| compound | space group | case | functional | remark | result | observed |
|---|---|---|---|---|---|---|
| HfO2 (001) surface | Pbca, orthorhombic | 15.3 Å film | rSCAN | doubtful: it includes the strain energy of another functional's geometry | E_surf 1.87 J m-2 | - |
| ScBiO2Se | Cmcm, orthorhombic | - | B3LYP | - | theoretical band gap 2.12 eV | - |
| Ba3Al3Si2Ge | R32, rhombohedral | - | r²SCAN | - | theoretical band gap 0.00 eV | - |
| wurtzite ZnO | P63mc | (10-10) surface, 5.6 Å film | MACE-MPA-0 (machine-learned potential) | - | E_surf 0.81 J m-2 | - |
| SnPtS2Se2 | P2/m, monoclinic | neutral antisite S on the Se sublattice, 24-atom cell, from the pure elements | MACE-MPA-0+D3(BJ) (machine-learned potential) | - | E_form -0.12 eV | - |
| Ge3N4 | I-43d, cubic | C-for-N substitution, 1 in 16 | r²SCAN | - | theoretical width of the largest electronic gap close to EF 1.620 eV; theoretical ε(lowest unoccupied) − ε(highest occupied) 1.620 eV | - |
| Ga3AsSb2 | I-4m2 | - | AM05 | - | theoretical band gap 0.22 eV | - |
| Sb | - | slab cut parallel to the (0001) plane, about 7 Å thick | LDA+SOC | doubtful | near-Fermi-level density of states (DOS, window half-width ≈ 0.2 eV) 0.112 states/eV per atom | - |
| face-centered cubic Cd (001) surface | - | 13.5 Å film | PBE | - | E_surf 0.48 J m-2 | Cd (phase not stated): mean surface energy 0.67 J/m² (573 K) |
| ScNi3 | Pm-3m, cubic | Co-for-Ni substitution, 4.17% Co | PBEsol | - | lattice constant a 3.653 Å; average distance from the dopant site to its 12 nearest neighbors 2.581 Å; relative change in mean atomic volume -0.108 % | - |
| MoN (11-20) surface | P63/mmc, hexagonal | 4.2 Å film | LDA | - | average nearest-neighbor distance ⟨dNN⟩ 2.047 Å; separation of the film's two opposite outermost atomic planes 2.675 Å; minimum interatomic distance 2.020 Å | - |
| MgCd2Zn3S3Se3 | P31m, trigonal | - | r2SCAN+rVV10 | - | mean atomic volume 23.2 Å3/atom | - |
| hexagonal Rb3As (0001) surface | - | 21.8 Å film | WC | doubtful | near-Fermi-level density of states (DOS, window half-width ≈ 0.2 eV) 0.097 states/eV per atom | - |
| CaAl2Si2 (11-20) surface | P-3m1, trigonal | 6.2 Å film | RPBE | - | near-Fermi-level density of states (DOS, window half-width ≈ 0.2 eV) 0.253 states/eV per atom | - |
| rutile GeO2 (001) surface | - | 4.3 Å film | MACE-MPA-0+D3(BJ) (machine-learned potential) | - | E_surf 2.30 J m-2 | - |
| fluorite-type LuH2 | Fm-3m | Y substituting for Lu, 1 in 8 | r2SCAN+SOC | - | substitution energy -0.08 eV | - |
| CdZn5S6 | P3m1, trigonal | neutral Zn vacancy (site 3 of 5), 48-atom cell | PBE+D3(BJ) | doubtful | cell spin magnetic moment 0.409 μB; largest atomic spin magnetic moment 0.056 μB | - |
| NaCuO2 | Cmcm, orthorhombic | neutral interstitial Na, 32-atom cell, from the pure elements | MS2 | doubtful: it includes the strain energy of another functional's geometry | E_form -1.21 eV | - |
| Hf2ZrS5Se | P3m1 | I substituting for Se, 1 in 4 | r2SCAN+D3(BJ) | doubtful | cell spin magnetic moment 0.318 μB; largest atomic spin magnetic moment 0.036 μB | - |
| WC-type NbN | P-6m2 | (11-20) surface, 4.4 Å film | PET-MAD-S 1.6 (machine-learned potential) | - | E_surf 3.22 J m-2 | - |
| TaCo2 | R-3m, rhombohedral | neutral Ta vacancy, under +1% of biaxial strain in the (111) plane, 24-atom cell | PBE | - | near-Fermi-level density of states (DOS, window half-width ≈ 0.4 eV) 1.401 states/eV per atom; spin polarization ratio near the Fermi energy -17.94 %; cell spin magnetic moment 6.079 μB; largest atomic spin magnetic moment 0.602 μB | - |
| PtNiGeSi | - | slab cut parallel to the (110) plane, about 7 Å thick ({110} on the underlying tetragonal axes), with V for the outermost Ge | PBE | - | magnetization M 0.20 μB/atom | - |
| GeBiSbTe4 | - | neutral Te vacancy (next to 3 Bi and 3 Ge) in a sheet, 28-atom cell | PBE | doubtful | ionization potential 4.37 eV | - |
| Ga2PAs | P3m1, trigonal | neutral antisite As on the P sublattice, 36-atom cell | PBE | - | average nearest-neighbor outward relaxation at the defect site 0.066 Å; max. displacement of host atoms 0.076 Å | - |
| Al4As3P | P-43m, cubic | - | HSE06@PBE | - | theoretical band gap 2.00 eV | - |
| IrPdGe | P4/nmm | (100) surface, 5.7 Å film | RPBE | doubtful: it includes the strain energy of another functional's geometry | E_surf 1.34 J m-2 | - |
| CaMnFeAs2 | I-4m2 | - | SevenNet-l3i5 (machine-learned potential) | doubtful: it relaxed to a cell whose proportions differ from the given one's by over 8% | mean atomic volume 17.2 Å3/atom | - |
| Al5P2As3 | R3m | neutral Al vacancy (site 3 of 5), 70-atom cell | PBE | doubtful: the moment doesn't fit the electron count, so bands are partly filled on this k-mesh | cell spin magnetic moment 2.852 μB; largest atomic spin magnetic moment 0.263 μB | - |
| In2Ga3AsN4 | P1, triclinic | Be-for-Ga substitution (site 1 of 3), 1 in 9 | PBE0 | doubtful | theoretical width of the largest electronic gap close to EF 1.177 eV | - |
| YbBiSb | Amm2, orthorhombic | Pb-for-Sb substitution (next to 4 Bi, 2 Sb and 6 Yb), 1 in 12 | PBE | - | substitution energy 0.35 eV | - |
| zinc-blende ZnSe | F-43m | (110) surface, 8.1 Å film | PBEsol | - | electron affinity (EA) 3.80 eV | electron affinity 4.12 eV ((110) face, photoemission ionisation energy minus band gap) |
| NaAgSe | P4/nmm, tetragonal | neutral antisite Ag on the Na sublattice, 24-atom cell, from the pure elements | PBEsol | - | E_form 1.53 eV | - |